Computed values

- cubic strontium chloride: CAM-B3LYP calculated band-gap energy 9.60 eV [measured: band gap = 7.5 eV]
- Y2Zn [#123]: HSEsol+SOC calculated band-gap energy 0.00 eV
- Fr2LiScBr2Cl4 [I4/mmm]: HSE calculated band-gap energy 4.87 eV
- Sr2PN [#8]: HISS (remark: doubtful: it relaxed to a cell whose proportions differ from the given one's by over 8%) calculated band-gap energy 0.00 eV
- Ni2Co2Ru [#166], (0001) in-plane biaxial strain of +1.6%: HISS calculated band-gap energy 0.00 eV
- ScCuIn [P63/mmc]: GGA-PBEsol calculated band-gap energy 0.00 eV
- Ga2AlP3 [P3m1], +1% biaxial strain in the (0001) plane: mTASK calculated band-gap energy 2.69 eV
- Zn2PbRbCsS4 [#8]: RS-DDH calculated band-gap energy 2.73 eV
- VAu [P4/nmm], at 4 GPa: r2SCAN+SOC calculated band-gap energy 0.00 eV
- TiNbSnC [P63mc]: DFT-LDA calculated band-gap energy 0.00 eV
- CdGaSbS [R3m]: HSE calculated band-gap energy 0.93 eV
- SnZrTe4 [#82], lattice parameters set to TiSnTe4 values: HSE calculated band-gap energy 0.74 eV
- Y3Cu2Al [P4/mmm]: rev-vdW-DF2 calculated band-gap energy 0.00 eV
- ZrSrO2S [#99]: PBE0-1/3 calculated band-gap energy 5.53 eV
- AgIrCa2C [#123]: HSE calculated band-gap energy 0.00 eV
- AlGa3In4As8 [#115]: sX-LDA calculated band-gap energy 0.53 eV
- TiV5Sn2 [P-4m2]: optB88-vdW calculated band-gap energy 0.00 eV
- IrCoRuW [#47]: PBEsol+DMFT calculated band-gap energy 0.00 eV
- BN [P-6m2], -1.5% uniaxial strain along [1-100]: r2SCANh calculated band-gap energy 5.64 eV [measured: unstrained BN (P-6m2): optical gap = 6.04 eV (deep-UV cryogenic micro-photoluminescence of the exciton)]
- PbSi3Ge4 [Pm]: HSE calculated band-gap energy 0.45 eV
- La3AuGa2 [P4/mmm]: optPBE-vdW calculated band-gap energy 0.00 eV
- Ga2Al2N3As [#8]: AM05 calculated band-gap energy 0.00 eV
- AuMgKSe2 [#13]: evGW@r2SCAN calculated band-gap energy 3.89 eV
- Zn4PdHf [#191]: HSE calculated band-gap energy 0.00 eV